tetragonal BaAg2Se2 [#139], (001) biaxial strain, ε_∥ = +2%, ε_⊥ = 0; DFT (PBE); calculated VBM–CBM gap: 0.4 eV
CoAu3AgCd3 [P4mm], -2.4% uniaxial strain along [001], other dimensions held; DFT (PBE); calculated VBM–CBM gap: 0.0 eV
antifluorite Mg2Si; WC (remark: doubtful: the gap is so narrow that the bands may be crossed or inverted); calculated VBM–CBM gap: 0.1 eV; vs expt.: band gap = 0.77 eV (cubic)
orthorhombic Sc2In3AlN6 [#47]; DFT (PBEsol); calculated VBM–CBM gap: 0.8 eV
chalcopyrite AgGaS2; DFT (PBEsol); calculated VBM–CBM gap: 0.9 eV; vs expt.: band gap = 2.73 eV
BaB2ZrO6 [R-3], +2% biaxial strain in the (0001) plane, other dimensions held; HSEsol; calculated VBM–CBM gap: 5.7 eV
SiSn [R-3m]; HSE06@PBE; calculated VBM–CBM gap: 0.9 eV
tetragonal LuTaO4 [#115], pressure: 4 GPa; GW (G0W0 from PBE) (remark: doubtful: the step to a band edge, which was taken from another method's bands, may not hold here); calculated VBM–CBM gap: 2.2 eV
monoclinic ordered GeS0.5Te0.5 [#8], -2.25% (100) biaxial strain; GW (G0W0 from PBE); calculated VBM–CBM gap: 0.2 eV
ZnPbSe2 [P4mm], on the lattice of ZnPbS2; r2SCAN meta-GGA; calculated VBM–CBM gap: 0.0 eV
tetragonal Ga2AlAs2Sb [#119], -0.5% (001) biaxial strain; HSE06 hybrid DFT; calculated VBM–CBM gap: 1.0 eV
monoclinic Y3Sc2In3N8 [#6], uniaxial [010] strain of +1.5%; HSEsol; calculated VBM–CBM gap: 2.2 eV
orthorhombic GeScInTe4 [#67]; DFT (PBE); calculated VBM–CBM gap: 0.0 eV
monoclinic ordered Hf0.5Zr0.5O2 [#14]; DFT (PBE); calculated VBM–CBM gap: 3.7 eV
NaSr2NbS6 [Fm-3m]; DFT-LDA; calculated VBM–CBM gap: 0.0 eV
ordered GeTe0.75S0.25, 2D sheet; PBE0@PBE; calculated VBM–CBM gap: 1.9 eV
monoclinic ordered Mg0.5Zn0.5O [#8]; PBE0; calculated VBM–CBM gap: 4.3 eV; vs expt.: Mg0.5Zn0.5O (alloy): band gap = 4.5 eV (film)
cubic Rh [#227]; DFT-LDA; calculated VBM–CBM gap: 0.0 eV; vs expt.: Rh (Fm-3m): band gap = 0 eV (a metal, no gap)
Al2InGaO6 [R3], +1.6% uniaxial strain along [11-20]; DFT (PBEsol); calculated VBM–CBM gap: 3.0 eV
GeSiO4 [P21/c], +2% uniaxial strain along [001]; DFT (PBEsol); calculated VBM–CBM gap: 2.5 eV
zinc-blende GaAs [F-43m]; DFT-LDA; calculated VBM–CBM gap: 0.5 eV; vs expt.: band gap = 1.42 eV (zincblende, 300 K, spectroscopic ellipsometry)
monoclinic TiTa2NbN4 [#10]; r²SCAN+rVV10; calculated VBM–CBM gap: 0.0 eV
LuGaAl2O6 [Cm]; HSE06+D3(BJ); calculated VBM–CBM gap: 4.9 eV
monoclinic InAlO3 [#12]; HSE06@PBE; calculated VBM–CBM gap: 3.8 eV
cubic NaO3I [#198]; PBE0@PBE; calculated VBM–CBM gap: 5.8 eV
In4P3Sb [Amm2]; TASK; calculated VBM–CBM gap: 0.5 eV
orthorhombic HfZr2SnO8 [#38], sheared by +4.5% between the [001] and [100] axes; DFT (PBEsol); calculated VBM–CBM gap: 2.9 eV
trigonal SnMoSSe3 [#156]; rVV10; calculated VBM–CBM gap: 0.0 eV
cubic CuSn [#221]; RPBE; calculated VBM–CBM gap: 0.0 eV
rhombohedral ordered CuS0.8Se0.2 [#160]; DFT (PBEsol); calculated VBM–CBM gap: 0.0 eV
orthorhombic RbTiOSe [#25]; DFT-LDA; calculated VBM–CBM gap: 0.0 eV
zinc-blende GaP [F-43m]; HSE06 hybrid DFT; calculated VBM–CBM gap: 2.3 eV; vs expt.: band gap = 2.24 eV (p-type)